compound, symmetry, case, functional, remark, net magnetic moment [μB/atom], experiment
Cr₂Fe, Cmcm, -, DFT (LDA), -, 0.5, -
MgV2Te4, C2/m, -, vdW-DF2, -, 0.6, -
Fe₂CoPtNi₂, P4mm, (110) in-plane biaxial strain of -0.8%, PBEsol+SOC, -, 1.4, -
ZrFe₄Pd, F4̄3m, -, DFT-PBEsol, -, 1.3, -
Fe2CoGe, P4/mmm, -, PBEsol+SOC, -, 1.3, "Fe2CoGe (F-43m): saturation moment per atom 1.35 μB (polycrystal, 5 K, SQUID magnetometry at 5 T)"
iron monoaluminide, Imma, external pressure of 6 GPa, AM05, -, 0.0, -
MoSSe, P2₁/m, same cell size and shape as SnSSe, r²SCAN+rVV10, -, 0.7, -
VGaFe₂, P4/mmm, same cell size and shape as VGaRu₂, DFT-r2SCAN, doubtful, 0.8, -
EuSc₂O₄I, P4/mmm, -, DFT-HSE06, -, 0.8, -
Y₂Co₂Cu, Immm, -, v2-sregTM, -, 0.1, -
MnVFe10, C2/m, -, MS-PBEl, doubtful, 1.8, -
YMoO₃, Pnma, +2.4% strain applied along the [001] axis, MS-PBEl, not the ground state, 0.6, -
Fe₄GaAlSn₂, Pmmm, -, DFT (LDA), -, 0.0, -
Ba₃CoN₂O, P4/mmm, -, LDA+U, -, 0.4, -
NbVF6, I4/mmm, -, DFT-HSE06, -, 0.0, -
FeGe2, I4/mcm, at 3 GPa, rMGGAC, -, 0.6, -
MnZnSi, P4/nmm, -, DFT-r2SCAN, not the ground state, 0.7, -
Gd₂AsO₂, I4/mmm, -, DFT-HSE06, -, 2.8, -
PtPdNi₄, F4̄3m, -, DFT-PBEsol, doubtful, 0.5, -
VClBr3, Pmn21, at 4 GPa, sX-LDA, -, 0.2, -
Fe4Ni5, I4/mmm, -, r²SCAN+rVV10, -, 1.7, -
Sc₃CoNiPt, I4/mmm, -, BEEF-vdW, -, 0.1, -
Sc3VO6, R3, -, DFT-HSE06, -, 0.2, -
TiCrSe₂, P3̄1m, -, DFT-r2SCAN, doubtful, 0.6, -